Simulation summary

When ThHfTe4I4 (C2) is calculated with r²SCAN+rVV10, the ρ is 6.30 g/cm^3, the signed distance to the hull of all other phases (positive above) is 49 meV/atom and the cohesive energy of the solid is 3.84 eV per atom.
We ran r2SCAN on K3PtH6 (Cmmm) and found that its theoretical minimum direct energy gap is 3.55 eV.
We ran r²SCAN+rVV10 on Na2Zr(OH)6 (P-3) and found that its wavenumber of the softest optical phonon is 117 1/cm, its ω_max(Γ) with LO–TO splitting is 3712 1/cm and its vibrational frequency of sodium moving in phase with its own copies is 219 1/cm.
When Mg2TiSnO6 (R3) (temperature: 300) is calculated with Boltzmann equation in PET-MAD, on a structure that the potential relaxed and DFT didn't, the isotropic average of the lattice thermal conductivity κl at room temperature from MLP-based BTE calculations is 10.59 W m⁻¹ K⁻¹, the BTE-calculated κ_latt in the direction of easiest heat flow at room temperature (ML interatomic potential) is 10.94 W m⁻¹ K⁻¹, the κL along the lowest-κ direction at room temperature (MLIP, BTE) is 9.91 W m⁻¹ K⁻¹, the max-to-min anisotropy ratio of the phonon thermal conductivity at room temperature from BTE calculations with a machine-learned force field is 1.10, the MLIP-BTE average κ_lat at room temperature with no isotope scattering is 10.77 W m⁻¹ K⁻¹ and the average phonon linewidth as a percentage of frequency at room temperature from a BTE calculation with a machine learning potential (MLP) is 1.4 %.
We ran r2SCAN on K3As (P63/mmc) and found that its theoretical Kane energy at the minimum direct band gap is 1.39 eV.
We ran PBEsol on Sc2BeB2C (P-6m2) and found that its square-wire resistivity ρ (w = 8 nm, T = 300 K) is 21.1 micro-ohm cm.
When rock-salt SnP (Fm-3m) is calculated with PBEsol, harmonic, the softest optical mode frequency at q = 0 in GGA-PBEsol (negative if unstable) is 140 1/cm, the PBEsol maximum zone-center phonon frequency without the nonanalytic term is 140 1/cm, the PBEsol frequency of the softest cell-doubling mode (negative values denote imaginary modes) is 61 1/cm, the most negative phonon frequency (PBEsol, 0 if no imaginary modes) is 0 1/cm, the maximum phonon frequency (PBEsol) is 257 1/cm and the PBEsol mean phonon frequency ⟨ω⟩ is 155 1/cm.
When Li4Zn2Te3Se (Fmm2) is calculated with HSE06, the theoretical bandgap is 2.08 eV.
We ran r2SCAN on CsB(OH)4·2H2O (P21212) (no spin) and found that its cell volume per atom is 9.7 Å^3/atom.
We ran r2SCAN on LiCaIrH6 (R3m) and found that its net magnetic moment μ is 0.00 Bohr magnetons per atom.
When KAgSe (P4/nmm) is calculated with r2SCAN, the net magnetic moment μ is 0.00 Bohr magnetons per atom.
We ran PBEsol on Na3AsS4 (P-421c) and found that its cell volume per atom is 21.5 Å^3/atom.
When CsRb2Ag3Sb2 (R-3m) is calculated with r²SCAN+rVV10, the net magnetic moment μ is 0.00 Bohr magnetons per atom.
When ThNI (R-3m) is calculated with r²SCAN+rVV10, the electron effective mass is 0.68 m0.
When RbSbClF5 (Cmcm) is calculated with r2SCAN, the maximum zone-center phonon frequency without the nonanalytic correction is 654 1/cm, the dominant Raman peak position (120–400 cm⁻¹ window) is 366 1/cm, the Raman scattering efficiency of the strongest peak in the 120–400 cm⁻¹ range is 39.8 10⁻⁹ per cm and steradian, the total Raman dS/dΩ (non-LO modes, 120–400 cm⁻¹) is 81.8 10⁻⁹ per cm and steradian and the fraction of the full spectrum's integrated Raman intensity due to the strongest line from 120 to 400 cm⁻¹ is 26 %.
We ran PBEsol with the coupling to phonons on TaRu3B (Pm-3m) and found that its electronic heat capacity coefficient γel is 3.68 mJ/(mol K²).
We ran HSE06 on α-Bi2O2(SeO3) (Aem2) and found that its theoretical bandgap is 4.22 eV.
As measured, Ti5Si3 (P63/mcm) has a formation enthalpy of -138.4 kcal/mol (298 K). We ran r2SCAN on Ti5Si3 (P63/mcm) and found that its E_form is -0.80 eV per atom.
We ran HSE06+D3 on WO2 (P63/mmc) and found that its theoretical bandgap is 1.66 eV.
In experiments on K2PtBr6 (Fm-3m), the density is 4.66 g/cm³. When K2PtBr6 (I4/m) is calculated with r2SCAN, the ρ is 4.49 g/cm^3, the signed distance to the hull of all other phases (positive above) is -90 meV/atom and the cohesive energy of the solid is 2.87 eV per atom.
We ran r²SCAN+rVV10 on ThO(CO3) (Pmm2) and found that its ρ is 5.44 g/cm^3 and its cohesive energy of the solid is 7.03 eV per atom.
We ran HSE06 on Sn2(BF4)F3 (C2/c) and found that its theoretical bandgap is 5.18 eV.
We ran r2SCAN on Ni2FeAl (Fm-3m) and found that its E_form is -0.35 eV per atom.
Experimentally, Ni3Si (Pm-3m) has a resistivity of 90 μΩ cm (295 K, upper end of the range 80–90 quoted in a review's table). We ran r2SCAN on L12 Ni3Si and found that its ρ(300 K) is 36.4 micro-ohm cm.